First-principles data

Calculations on tetragonal CeAsS (space group P4/nmm, tetragonal) with PBE yield an a-axis lattice constant of 3.945 Å, a cell length c of 8.457 Å, a calculated density of 6.236 g/cm3 and a nearest-neighbor distance averaged over all atoms of 2.841 Å.
With GLLB-SC, we obtain for monoclinic SnSi7C8 (space group Pm, monoclinic) a directional harmonic mean hole mass ⟨1/m_h*⟩⁻¹ of 0.730 m₀.
Calculations on rhombohedral lead niobate (space group R3, rhombohedral) (+1% biaxial strain in the (0001) plane) with PBE yield a mean atomic volume of 14.6 Å³ per atom. Measurements on unstrained PbNb2O6 (R3m) find a volume of 13.62 Å³/atom (diffraction).
With SevenNet-0 (machine-learned potential), we obtain for monoclinic Hf2Li6Se7 (space group C2/c, monoclinic) a modulus of rigidity (Hill average) of 20.05 GPa, an isotropic Young's modulus in the Voigt–Reuss–Hill (VRH) scheme of 50.93 GPa, a Poisson's ratio (Hill) of 0.270, a longitudinal sound speed in the polycrystalline material of 3.608 km/s, a v_t (polycrystal) of 2.026 km/s and a Θ_D (elastic) of 241.2 K.
With WC, we obtain for tetragonal niobium monophosphide (space group I41md, tetragonal) (-3% uniaxial strain along [110], other dimensions held) a calculated electronic band gap of 0.00 eV. In experiments on unstrained NbP (I41md), the band gap is 0 eV (a metal, no gap).
With PBEsol, we obtain for tetragonal BaTiO3 (space group P4mm) (+2.4% uniaxial strain along [110], other dimensions held) (remark: without LO-TO splitting) a highest optical phonon frequency at Γ of 522 cm^-1. Experimentally, unstrained BaTiO3 (P4mm) has a highest zone-centre phonon of 519 cm⁻¹ (polycrystal, Raman).
With LDA, we obtain for rhombohedral Bi4S3Te3 (space group R3m, rhombohedral) a calculated electronic band gap of 0.16 eV. In experiments on Bi2Te1.5S1.5 (alloy, R-3m), the band gap is 0.2 eV (ARPES at 10-80 K).
Calculations on orthorhombic VNb (space group Cmmm, orthorhombic) with PBEsol yield a mean atomic volume of 15.3 Å³ per atom.
Calculations on NbMo (space group Pm-3m) (on the lattice of WMo) with PET-OMat-S (machine-learned potential) yield a modulus of rigidity (Hill average) of 73.59 GPa, an isotropic Young's modulus in the Voigt–Reuss–Hill (VRH) scheme of 202.5 GPa, a C11 of 419.0 GPa, a C12 of 197.7 GPa, a C44 of 55.70 GPa and a Poisson's ratio (Hill) of 0.376.
Calculations on cubic cesium thallium trichloride (space group Fm-3m, cubic) (-1% uniaxial strain along [110]) with PBEsol yield an E_strain of 0.091 meV atom⁻¹ and a uniaxial stress σ (positive in tension) of -0.072 GPa.
With PBE, we obtain for double perovskite ReZnBa2O6 a mean atomic volume of 13.7 Å³ per atom.
Calculations on trigonal CoPd (space group P-3m1, trigonal) with PBE yield a Drude plasma energy ħω_p along the c axis of 5.066 eV, a direction-averaged ρλ of 7.758 10⁻¹⁶ Ω m², an in-plane ρ_0 × λ (⊥ c) of 6.689 10⁻¹⁶ Ω m² and a ρλ figure of merit for c-axis transport of 11.40 10⁻¹⁶ Ω m².